First-principles data

RaCrS2 [#129], (110)-layered antiferromagnetic order / r²SCAN / magnetization M 0.0 μB per atom
MgBeMn2Te4 [#8] / r2SCAN50 / magnetization M 0.0 μB per atom
MoRu4Co3 [#35], at 4.5 GPa / r²SCAN / magnetization M 0.5 μB per atom
CrRu2ZnN [P4/mmm] / r²SCAN / magnetization M 0.5 μB per atom
Ni2Mo3O8 [#186], under biaxial strain of +2% in the (0001) plane / HSE06 (remark: doubtful: a label or description may not fit the structure that was computed) / magnetization M 0.3 μB per atom
CoTiF6 [#225], keeping the MnTiF6 lattice / PBEsol / magnetization M 0.4 μB per atom
Cu4Co8Sn3Si [R-3m], at 2 GPa / PBEsol / magnetization M 0.0 μB per atom
NiCo2HfO6 [#146], under biaxial strain of +0.8% in the (0001) plane / PBEsol+U (remark: doubtful: the run may have ended in a false, metastable or unconverged electronic or spin state) / magnetization M 0.4 μB per atom
Mn3Ga [#194] / PBEsol+SOC (remark: not the ground state) / magnetization M 0.8 μB per atom [observed: Mn3Ga (D0_22, I4/mmm): saturation moment per atom 0.1 μB]
Fe3Sn2 [#166] / PBEsol+SOC / magnetization M 1.2 μB per atom [observed: net moment 1.18 μB/atom (roughly, at 5 K)]
PuAl3 [Pm-3m], +3% biaxial strain in the (001) plane / r²SCAN / magnetization M 0.0 μB per atom
Mn4Fe2GeSi [#115] / PBEsol (remark: doubtful) / magnetization M 0.5 μB per atom
Cr2AlN [#194] / r²SCAN / magnetization M 1.1 μB per atom
CoPd5 [#189], uud spin arrangement / TM / magnetization M 0.2 μB per atom
MnRh2In [#123], under biaxial strain of -2% in the (001) plane / WC / magnetization M 1.1 μB per atom
Sr2VSe4 [#139] / LDA / magnetization M 0.2 μB per atom
Fe2Ru9Cu [#123], under biaxial strain of +0.75% in the (001) plane / v2-sregTM / magnetization M 0.1 μB per atom
CsUAuSe3 [Cmcm] / PBEsol / magnetization M 0.3 μB per atom
Sc3CoAg2 [#123] / TPSS / magnetization M 0.1 μB per atom
MnTe [F-43m], +0.75% biaxial strain in the (111) plane / PBEsol+SOC / magnetization M 2.4 μB per atom
PuIr3B2 [P6/mmm], +0.8% biaxial strain in the (0001) plane / PBEsol / magnetization M 0.9 μB per atom
manganese hexafluorotitanate [#148] / PBEsol+SOC / magnetization M 0.6 μB per atom
AgFe2SbTe4 [#39], under biaxial strain of -1.2% in the (001) plane / HSE06 / magnetization M 0.0 μB per atom
Mn2O3 [R-3], -2% biaxial strain in the (0001) plane / PBEsol / magnetization M 1.5 μB per atom